First-principles data

[r2SCAN+U+rVV10] MnNbOF5·4H2O in P21: heat of formation = -1.93 eV per atom
[HSE06] rhombohedral ScBiS₃ in R3c, no. 161: calculated lowest direct bandgap = 2.45 eV, calculated E_gap with SO coupling = 1.63 eV
[HSE06] triclinic FeGeSi₃₀ in P1, no. 1: calculated band gap = 1.22 eV
[r²SCAN] monoclinic Cd₂Ag₂Mg (201) in C2/m, no. 12: work function φ = 4.09 eV
[r²SCAN] monoclinic Zr₄N₃ (001) in C2/m, no. 12: work function φ = 3.37 eV
[HSE06] orthorhombic aluminium oxyfluoride in Pnma, no. 62: average volume per atom = 10.1 Å³/atom
[r²SCAN] tetragonal GaCu₈ in I4/mmm, no. 139: net magnetization = 0.00 μ_B/atom
[r²SCAN] wurtsalt ZrZnN₂, neutral V_Zn center: change in net spin moment caused by a single vacancy = 0.00 Bohr magnetons
[r²SCAN] orthorhombic Co₆Fe₅Ge (011) in Immm, no. 71: work function φ = 4.34 eV
[r²SCAN] tetragonal Cu₂SBr in I4̄2d, no. 122: density ρ = 4.96 g/cm³, energy relative to competing phases = 11 meV/atom, cohesive energy per atom = 3.36 eV per atom, electronic density of states at the Fermi level N(EF) = 0.81 per eV per atom
[G0W0 with spin-orbit coupling] orthorhombic BVO in Pbcn, no. 60: calculated band gap = 3.87 eV
[HSE06] chalcopyrite CdGeP2 in I-42d: calculated band gap = 1.68 eV; vs expt.: band gap = 1.8 eV
[r2SCAN+rVV10] rhombohedral Zn₄Ti in R3̄m, no. 166: average volume per atom = 14.5 Å³/atom
[the study of adsorption in HSE06 (starting from r2SCAN+rVV10's structures)] cubic Be₃ZnTe₄ (100) in P4̄3m, no. 215: CO adsorption energy (HSE06) = -0.52 eV
[r²SCAN] tetragonal Cu₂ThGe₂ (116) in I4/mmm, no. 139: surface energy per unit area = 1.19 J m-2
[r²SCAN] HgZnO2 in R-3m, (01-12) surface: ionization potential (IP) = 5.34 eV